{"formula": "orthorhombic GeLuPt", "sg": "Pnma", "case": "axes b < a < c", "xc": "DFT-r2SCAN", "unit cell dimension a [Å]": 6.862, "unit cell dimension b [Å]": 4.296, "lattice parameter c [Å]": 7.527, "observed": "a = 6.831, b = 4.292, c = 7.503 Å (single crystal, single-crystal diffraction, on the paper's own axes)"}
{"formula": "Lu-doped wurtzite GaN with Lu on 4.17% of cation sites", "case": "stress-free, one quasi-random Ga46Lu2N48 cell", "xc": "DFT-r2SCAN", "remark": "not checked against measurements", "a-axis length [Å]": 3.205, "lattice constant c [Å]": 5.204}
{"formula": "(Mg, Ti)-codoped w-GaN with Mg on 4.17% and Ti on 4.17% of cation sites", "case": "stress-free, one quasi-random Ga44Mg2Ti2N48 cell", "xc": "DFT-HSE06", "remark": "not checked against measurements", "a-axis length [Å]": 3.196, "lattice constant c [Å]": 5.180}
{"formula": "(Mg, Zr)-codoped w-AlN with Mg on 16.7% and Zr on 16.7% of cation sites", "case": "(0001) film at +2% biaxial strain, one quasi-random Al32Mg8Zr8N48 cell", "xc": "DFT (LDA)", "remark": "not checked against measurements", "a-axis length [Å]": 3.291, "lattice constant c [Å]": 4.855}
{"formula": "(Ca, Nb)-codoped w-GaN with Ca on 16.7% and Nb on 8.33% of cation sites", "case": "stress-free, one quasi-random Ga36Ca8Nb4N48 cell", "xc": "r²SCAN+rVV10", "remark": "not checked against measurements", "a-axis length [Å]": 3.302, "lattice constant c [Å]": 5.275}
{"formula": "zinc blende GaN co-doped with 25% Zn and 25% Si on the cation sites", "case": "stress-free, one quasi-random Ga24Zn12Si12N48 cell", "xc": "DFT-PBEsol", "remark": "not checked against measurements", "a-axis length [Å]": 4.430}
{"formula": "polar orthorhombic (Pca21) Hf0.5Zr0.5O2 with Y on 6.25% of the cation sites and F on 3.12% of the anion sites", "case": "stress-free, one quasi-random Hf15Zr15Y2O62F2 cell", "xc": "DFT-r2SCAN", "remark": "not checked against measurements", "a-axis length [Å]": 5.284, "cell length b [Å]": 5.069, "lattice constant c [Å]": 5.104}
{"formula": "orthorhombic Al4Ba7Ge9", "sg": "Fmm2", "case": "axes c < a < b", "xc": "DFT-r2SCAN", "unit cell dimension a [Å]": 10.398, "unit cell dimension b [Å]": 25.770, "lattice parameter c [Å]": 8.700}
{"formula": "rutile-phase TiO2 with 1 beryllium substituted for titanium and 1 interstitial beryllium for every 8 formula units", "case": "lowest arrangement found, stress-free, space group P1, the ideal rutile cell's axes a ≤ b", "xc": "DFT-PBEsol", "remark": "not checked against measurements; the rutile cell is partly reconstructed", "unit-cell dimension a [Å]": 4.591, "unit-cell dimension b [Å]": 4.678, "lattice parameter c [Å]": 2.909, "V/f.u. [Å³]": 31.23, "largest departure of a unit-cell angle from 90° [deg]": 0.3}
{"formula": "half-Heusler MgPtSb", "sg": "F-43m", "xc": "DFT-r2SCAN", "unit cell dimension a [Å]": 6.292, "observed": "a = 6.263 Å (filled zincblende type)"}
{"formula": "B2 MgAg", "sg": "Pm-3m", "xc": "RPBE", "unit cell dimension a [Å]": 3.3802, "observed": "a = 3.305 Å (CsCl type (B2))"}
{"formula": "perovskite BaZrO3", "case": "(001) film at +3% biaxial strain, space group Ima2, pseudocubic axes a ≤ b", "xc": "r²SCAN+rVV10", "remark": "not checked against measurements; its symmetry isn't settled", "unit-cell dimension a [Å]": 4.320, "unit-cell dimension b [Å]": 4.320, "lattice parameter c [Å]": 4.130, "V/f.u. [Å³]": 77.07, "mean angle subtended at a shared anion by adjacent octahedral cations [deg]": 174.9}
{"formula": "zinc blende AlN co-doped with 12.5% Ca and 12.5% Zr on the cation sites", "case": "stress-free, one quasi-random Al36Ca6Zr6N48 cell", "xc": "DFT (LDA)", "remark": "not checked against measurements", "a-axis length [Å]": 4.514}
{"formula": "tetragonal InMg", "sg": "P4/mmm", "xc": "DFT-PBEsol", "unit cell dimension a [Å]": 3.2166, "lattice parameter c [Å]": 4.343, "observed": "a = 3.25, c = 4.39 Å (NaBi type)"}
{"formula": "wurtzite Al0.67Sc0.33N with Ca on 8.33% of the cation sites and O on 8.33% of the anion sites", "case": "stress-free, one quasi-random Al28Sc16Ca4N44O4 cell", "xc": "DFT-r2SCAN", "remark": "not checked against measurements", "a-axis length [Å]": 3.317, "lattice constant c [Å]": 5.045}
{"formula": "(Ca, Si)-codoped w-AlN with Ca on 12.5% and Si on 12.5% of cation sites", "case": "stress-free, one quasi-random Al36Ca6Si6N48 cell", "xc": "DFT-PBEsol", "remark": "not checked against measurements", "a-axis length [Å]": 3.172, "lattice constant c [Å]": 5.053}